DFT results

## C12H12N2Te2 (P-1)
rVV10 results
volume: 11 Å³ per atom
experimental value: volume = 11.63 Å³/atom (93 K, diffraction)

## TlAuRb2F6 (Fm-3m)
r²SCAN results
volume: 19 Å³ per atom

## SrLi2Se2 (P-3m1)
r²SCAN results
volume: 23 Å³ per atom

## rock-salt InSb (Fm-3m), at 1 GPa
r²SCAN results
density of states within about 0.2 eV of the Fermi level: 0.595 states/eV per atom
mean Fermi velocity: 9.919 10⁵ m/s

## SnCu4Ag (F-43m)
PBEsol results
bulk modulus: 130 GPa

## HfAl2CdO6 (P-6m2)
PBEsol results
volume: 12 Å³ per atom

## ordered Rb1.5Na0.5AuAs (Pm)
PBEsol results
energy of formation: -0.4 eV per atom

## Ga2Hf3 (P4/mbm), +2% isotropic strain within the (001) plane
HISS results
volume: 19 Å³ per atom

## Cd3SbCl3 (Pm)
B3LYP results
computed band gap: 1.7 eV

## AuRu5 (P4/mmm), constrained to the Pt5Au lattice
HSE06 results
bulk modulus: 131 GPa

## carbon dioxide (P4_2/mnm)
HISS results
remark: doubtful
hole mass (harmonic mean over directions): 2.772 m_e

## Ni2CoW (I4/mmm)
HSE06 results
remark: doubtful: it includes the strain energy of another functional's geometry
energy of formation: 0.3 eV per atom